Calculated properties

We ran DFT-PBE on cubic Sn2CaSrO6 (Fm-3m, #225) and found that its mean electron mass is 0.19 electron masses.
We ran DFT-r2SCAN on orthorhombic Ag2Mg(001) surface (Cmcm, #63) (9.5 Å film) (remark: doubtful: it includes the strain energy of another functional's geometry) and found that its surface energy is 0.87 J/m².
We ran DFT-PBEsol on orthorhombic GaIn2As3 (Imm2, #44) and found that its energy of formation is -0.23 eV per atom.
We ran DFT-PBEsol on the (110) surface of rock-salt SrSe (Fm-3m) (6.6 Å film) and found that its ionization potential is 3.78 eV.
When cubic Zn3MgO4 (Pm-3m, #221) is calculated with DFT-PBE, the calculated band gap is 1.15 eV. When Mg0.25Zn0.75O (alloy, wurtzite, P63mc) is measured, the band gap is 3.8 eV (film, 300 K, optical absorption).
We ran DFT (LDA) on tetragonal Si5C2Ge3(100) surface (I-4m2, #119) (3.6 Å film) and found that its ionization potential is 4.67 eV.
We ran PBE+D3(BJ) on a 2D slab of rhombohedral BiAgAsCl (R3m, #160) (2 layers) and found that its calculated band gap is 0.00 eV.
We ran DFT-r2SCAN on a neutral Fe vacancy in L10 NiFe (P4/mmm) (32-atom cell, Fe-rich) and found that its defect formation energy is 2.03 eV.
When a substitutional tin impurity at the aluminum site (site 1 of 3) in orthorhombic Al3GaP4 (Pmn21, #31) (16.7% Sn) is calculated with DFT-r2SCAN, the lattice constant a is 3.879 Å, the lattice constant b is 15.78 Å, the lattice constant c is 5.519 Å, the mean distance from the doped site to its 4 nearest neighbours is 2.595 Å and the change in volume per atom is 3.339 %.
When face-centered cubic Zr is calculated with WC, the calculated band gap is 0.00 eV. As measured, Zr (P63/mmc) has a band gap of 0 eV (a metal, no gap).
We ran r2SCAN+D3(BJ)-ATM on monoclinic In2Cu3ScO6(010) surface (C2/m, #12) (9.8 Å film) and found that its surface energy is 1.20 J/m².
When a sheet of Mo4TeS3Se4 is calculated with DFT-r2SCAN (remark: doubtful), the ionization potential is 5.38 eV.
When RbZnBr3 (P63/mmc) is calculated with DFT-PBEsol, the lattice constant a is 7.345 Å, the lattice constant c is 6.307 Å, the density is 4.402 g/cm³, the mean distance to the nearest neighbour is 2.815 Å and the shortest distance between two atoms is 2.600 Å.
We ran PBEsol+D3(BJ) on a 2D slab of monoclinic GaInSSe (Cm, #8) (2 layers) (remark: doubtful) and found that its electron affinity is 4.27 eV.
When the (100) surface of YSc2InN4 (I4/mmm) (4.6 Å film) is calculated with RPBE (remark: doubtful: it includes the strain energy of another functional's geometry), the surface energy is 0.69 J/m².
We ran DFT-PBE on hexagonal MoHfN2 (P-6m2, #187) and found that its volume is 11.0 Å³ per atom.
When tetragonal In2Sc2YN5 (I4mm, #107) is calculated with DFT-PBE (remark: doubtful), the mean electronic relative permittivity is 11.12 and the long-wavelength refractive index (mean over directions) is 3.335.
We ran DFT-PBEsol on rhombohedral InNaS2 (R-3m, #166) and found that its lattice constant a is 3.800 Å, its lattice constant c is 19.89 Å, its density is 4.045 g/cm³, its mean distance to the nearest neighbour is 2.694 Å and its shortest distance between two atoms is 2.634 Å. When it is measured, a = 3.803, c = 19.89 Å (powder, X-ray diffraction).
We ran DFT-PBE on rhombohedral Ni2Al3(0001) surface (R-3m, #166) (9.9 Å film) (remark: doubtful: it includes the strain energy of another functional's geometry) and found that its surface energy is 1.02 J/m².
We ran SevenNet-l3i5 (machine-learned potential) on monoclinic Ga6PN5 (Cm, #8) and found that its shear modulus (Hill average) is 67.01 GPa, its Young's modulus (Hill average) is 172.8 GPa, its Poisson's ratio (Hill average) is 0.290, its Vickers hardness (empirical estimate) is 10.12 GPa, its longitudinal speed of sound in a polycrystal is 6.364 km/s and its transverse speed of sound in a polycrystal is 3.463 km/s.
When a 2D slab of W2NbTaS8 is calculated with DFT-PBEsol, the calculated band gap is 0.00 eV.
We ran PET-OMAD-S (machine-learned potential) on Al2CS (R3m) and found that its shear modulus (Hill average) is 61.57 GPa, its Young's modulus (Hill average) is 152.8 GPa, its elastic constant C11 is 219.0 GPa, its elastic constant C12 is 64.66 GPa, its elastic constant C13 is 37.53 GPa and its elastic constant C33 is 177.1 GPa.
We ran optB88-vdW on B2 AlNi (Pm-3m, #221) and found that its density of states within about 0.4 eV of the Fermi level is 0.416 states/eV per atom.
When a substitutional lead impurity at the gallium site in trigonal AlGaN2 (P3m1, #156) (1 in 9) is calculated with DFT-PBEsol, the net spin moment of the cell is 0.926 μB and the largest spin moment on one atom is 0.129 μB.
We ran DFT-r2SCAN on orthorhombic NiIrSi2(100) surface (Pmn21, #31) (7.0 Å film) and found that its density of states within about 0.2 eV of the Fermi level is 0.465 states/eV per atom.
We ran DFT-r2SCAN on the (100) surface of ThCoSi3 (I4mm) (10.3 Å film) and found that its surface energy is 1.40 J/m².
We ran DFT-PBEsol on a (110) slab of AlAs (about 14 Å thick, with Sb for the outermost As) and found that its mean distance to the nearest neighbour is 2.463 Å, its height between the outermost atoms is 13.04 Å and its distance from a replaced site to the nearest atom of the rest of the film is 2.582 Å.
We ran DFT-r2SCAN on a substitutional cadmium impurity at the aluminum site in TiSi2-type Al2Ru (1 in 16) and found that its lattice constant a is 4.721 Å, its lattice constant b is 8.020 Å, its lattice constant c is 8.871 Å, its mean distance from the doped site to its 10 nearest neighbours is 2.717 Å and its change in volume per atom is 1.924 %.
When orthorhombic SnSi2(010) surface (Imm2, #44) (12.3 Å film, hydrogen-capped) is calculated with DFT-PBEsol, the surface energy relative to the bulk and H2 molecules is 0.322 J/m².
We ran SCAN on 4H-Ge(0001) surface (13.1 Å film, hydrogen-capped) (remark: doubtful: it includes the strain energy of another functional's geometry) and found that its surface energy relative to the bulk and H2 molecules is 0.308 J/m².
We ran DFT-HSE06 on a (001) slab of RbBH4 (about 10 Å thick (on the ordered crystal's own axes)) and found that its ionization potential is 7.43 eV.
When cubic ReBa2NaO6 (Fm-3m, #225) is calculated with LAK, the volume is 14.7 Å³ per atom. When ReBa2NaO6 (Fm-3m) is measured, the volume is 14.18 Å³/atom (diffraction).